First-principles data

We ran HSE on double perovskite Ca2MnWO6 and found that its largest site-resolved magnetic moment is 4.21 μB and its J_s is 0.00 T. Measurements on Ca2MnWO6 (P21/c) find an ordered moment of 4.91 μB (for Mn, 1.9 K, neutron powder diffraction). When Rb4RhO4 (space group I4/m) is calculated with r²SCAN, the largest site-resolved magnetic moment is 1.34 μB, the J_s is 0.00 T and the ferromagnetic stabilization energy relative to the lowest competing magnetic order is -8 meV per magnetic atom. When KCoCrF6 (space group F-43m) is calculated with r²SCAN, the largest site-resolved magnetic moment is 2.61 μB, the J_s is 0.57 T and the ferromagnetic stabilization energy relative to the lowest competing magnetic order is 13 meV per magnetic atom. We ran r2SCAN+U on CsCo2F7 (space group P4/mmm) and found that its largest site-resolved magnetic moment is 3.08 μB, its J_s is 0.00 T and its ferromagnetic stabilization energy relative to the lowest competing magnetic order is -171 meV per magnetic atom.